crystal  symmetry  system  method  remark  result  experimental value
SnF4  I4/mmm, No. 139  structure relaxed with r2SCAN+rVV10  RPA  -  cohesive energy 3.77 eV per atom  cohesive energy = 3.69 eV per atom (heats of formation)
NdScO3  Pnma  -  vdW-DF-cx  -  isotropic shear modulus 85.9 GPa; isotropic Young's modulus 221 GPa; isotropic Poisson's ratio 0.286; elastic constant C11 281 GPa; elastic constant C12 113 GPa; elastic constant C13 132 GPa  -
theta-Fe4Al13  C2/m  -  revPBE  -  longitudinal speed of sound 7.52 km/s; transverse speed of sound 4.39 km/s; Debye temperature 591 K  -
antifluorite K2S  -  structure relaxed with r2SCAN+rVV10  HSE06 hybrid DFT  -  computed least direct gap 3.57 eV  -
GdSi  Pnma, No. 62  -  BLYP  in its own antiferromagnetic order  net moment 0.0 μB per atom  saturation moment per atom = 3.65 μB (single crystal, in a saturating field, 4.2 K, pulsed-field magnetization up to 40 T)
BiSeI  Pnma, No. 62  structure relaxed with r2SCAN+rVV10  G0W0 from r2SCAN, plus r2SCAN's shift by spin-orbit coupling  -  computed least direct gap 1.62 eV  BiSeI (Pnma): smallest direct gap = 1.39 eV (film, room-temperature photoluminescence peak)
hexagonal Mn3Ge  P63/mmc  -  r2SCAN+rVV10  -  volume 13 Å³ per atom  -
wurtzite CdSe  P63mc  -  rVV10  -  energy of formation -0.6 eV per atom  formation enthalpy = -136 kJ/mol (hexagonal)